Calculated properties

Formula & Symmetry & System & Functional & Atomic volume [Å³/atom] & lab value \\
\hline
hcp Ir & No. 194 & +1.2% biaxial strain in the (11-20) plane & GFN1-xTB (tight binding) & 16 & unstrained Ir (Fm-3m): volume = 14.15 Å³/atom (diffraction) \\
BiCuSn & No. 186 & at 1 GPa & r²SCAN & 24 & - \\
Al$_3$Cu$_3$NbTa & No. 99 & - & PET-OMAD-S (machine-learned potential) & 14 & - \\
As$_4$Ga$_2$In$_5$Sb$_3$ & No. 160 & -2.4% uniaxial strain along [0001] & HSE06 & 29 & - \\
Cl$_4$Po$_3$Te & No. 8 & - & rVV10 & 31 & - \\
TiMnAu4 & C2/m & - & GGA-PBEsol & 16 & - \\
fct CoPt & - & -2.4% uniaxial strain along [110] & r²SCAN & 13 & unstrained CoPt (P4/mmm): volume = 13.34 Å³/atom (diffraction) \\
Al$_5$As$_6$In$_2$Sb & No. 160 & - & MACE-MPA-0+D3(BJ) (machine-learned potential) & 25 & - \\
Cu2SnCl6 & R-3 & - & HSE06+D3 & 24 & - \\
Al$_2$AsInP$_2$ & No. 156 & - & PET-MAD-S 1.6 (machine-learned potential) & 23 & - \\
Ni$_4$SnY & No. 65 & - & r²SCAN & 15 & - \\
GeO2 & Ibam & - & r2SCAN+D3(BJ) & 14 & GeO2 (P42/mnm): volume = 9.22 Å³/atom (diffraction) \\
AuIn$_4$Ni$_3$ & No. 229 & - & LDA & 16 & - \\
InBrCl2 & P1 & - & r2SCAN+D4 & 29 & - \\
CaIn$_2$Pt & No. 63 & - & HSE06 & 23 & - \\
IrPdTa$_6$ & No. 139 & - & PET-OMat-S (machine-learned potential) & 17 & - \\
CaGa$_2$PdZn & No. 119 & - & GGA-PBEsol & 18 & - \\
Cd3Zn2Se2Te3 & R3m & +0.75% biaxial strain in the (0001) plane & GGA-PBEsol & 29 & - \\
GeSi$_3$ & No. 187 & - & LDA & 20 & - \\
Au$_5$Ti & No. 65 & - & HSE06 & 17 & - \\
orthorhombic GaLaO$_3$ & - & -0.75% biaxial strain in the (001) plane & r²SCAN & 12 & unstrained GaLaO3 (Pnma): volume = 11.78 Å³/atom (diffraction) \\
Ca$_2$PtSn & No. 123 & - & GGA-PBEsol & 24 & - \\
BaZrV2O8 & P-3m1 & - & PET-OMat-S (machine-learned potential) & 17 & - \\
AlGaTaZn & No. 119 & - & MACE-MPA-0 (machine-learned potential) & 15 & - \\
PtAuCuZn & Pmmm & - & rev-vdW-DF2 & 15 & - \\
AuTbY$_2$Zn$_2$ & No. 164 & - & MACE-MPA-0 (machine-learned potential) & 23 & - \\
γ′-NNi$_4$ & - & -1.6% biaxial strain in the (001) plane & GGA-PBEsol & 10 & - \\
AgAu$_3$Cu$_2$ & No. 123 & - & PET-OMAD-S (machine-learned potential) & 15 & - \\
FeMn$_2$Ti$_3$ & No. 123 & - & PET-OMat-S (machine-learned potential) & 13 & - \\
TiZrZn2 & P4/mmm & - & HSE06 & 17 & - \\
Ni$_2$Pt$_7$ & No. 162 & at 7.5 GPa & HSE06 & 14 & - \\
NiRhScZn & No. 216 & - & BLYP & 15 & - \\